## Al2InP3 (P6_322), (10-10) in-plane biaxial strain of -3.6%
HSE results
calculated energy band gap: 0.00 eV

## Na2Rh (Fm-3m), P = 1 GPa
CHGNet 0.3.0 (machine-learned potential) results
atomic volume: 25.2 Å^3/atom

## Zr2MoPd (P4/mmm)
r²SCAN results
atomic volume: 18.5 Å^3/atom

## CdGaSbTe (R3m)
SevenNet-0 (machine-learned potential) results
bulk elastic modulus: 32 GPa

## LaGa2Si2 (P-3m1)
AM05 results
atomic volume: 21.1 Å^3/atom

## Ta3NbCo4Ge4 (P-43m), +1% [110] uniaxial strain, lateral dimensions fixed
r²SCAN results
remark: without LO-TO splitting
top zone-centre optical mode: 316 cm-1

## Mg2Zn3O5 (Cm)
HSE results
atomic volume: 11.9 Å^3/atom

## SrLaGe4 (I-4m2)
rMS-RPBEl results
electronic DOS in a window of about ±0.2 eV centered on the Fermi energy: 0.406 states/eV per atom

## Y2FeZnC (P4/mmm)
r²SCAN results
atomic volume: 17.9 Å^3/atom

## MgSiO3 post-perovskite (Cmcm), +1% uniaxial deformation along [010]
r²SCAN results
softest optical mode frequency at q = 0 (negative if unstable): 196.9 cm-1
average κ_L at room temperature: 15.47 W/m-K
isotropic average of the lattice thermal conductivity tensor at room temperature in the absence of isotopic disorder: 15.71 W/m-K
measured: unstrained MgSiO3 (enstatite, Pbca): thermal conductivity = 4.47 W/(m K) (293 K)

## Zn2SiO4 (I-42d), at 6 GPa
r²SCAN results
atomic volume: 10.9 Å^3/atom
measured: Zn2SiO4 (R-3) at ambient pressure: volume = 12.42 Å³/atom (diffraction)

## BaPd2Ag4 (I4/mmm)
r²SCAN results
density ρ: 9.266 g/cm3
average distance from each atom to its closest neighbor: 2.816 angstrom
lattice parameter a: 7.105 angstrom
c-axis length: 5.550 angstrom
Ba-site bond length averaged over the 4 nearest neighbours: 3.062 angstrom

## Hg2Zn4S5Se (R3m), +2% biaxial strain in the (0001) plane, other dimensions held
r²SCAN results
softest optical mode frequency at q = 0 (negative if unstable): 22.00 cm-1

## Zn6ZrO8 (Fm-3m)
r²SCAN results
CBM effective mass: 0.24 m_e

## GaAlSb2 (Pmn2_1)
LMBJ results
hole effective mass m_h* harmonically averaged over directions: 0.193 m_e

## Be2HF3 (C2)
HSE06+BSE results
E_b (lowest direct exciton): 2.728 eV
lowest optically allowed excitonic transition energy: 7.088 eV
refractive index at 589 nm including excitonic effects: 1.439